Cs2Pd2NpS4 (C2/m) by r2SCAN+rVV10 → volume 25.7 Å³ per atom
Y5BTe4 (I4) by r2SCAN+rVV10 → volume 27.3 Å³ per atom
NiCo3O8 (C2/m) by r2SCAN+U → volume 10.2 Å³ per atom
ErCo6Ge6 (P6/mmm) by r²SCAN → volume 13.2 Å³ per atom
C2H5IN6PbS (P21/c) by r2SCAN+rVV10 → volume 13.6 Å³ per atom [experimental value: volume 13.80 Å³/atom (293 K, diffraction)]
ScCoRu (Imma) by r²SCAN → volume 15.1 Å³ per atom
CsCl-type CaHg (Pm-3m) by r²SCAN → volume 26.5 Å³ per atom
PtCu4 (I4/m) by r²SCAN → volume 12.3 Å³ per atom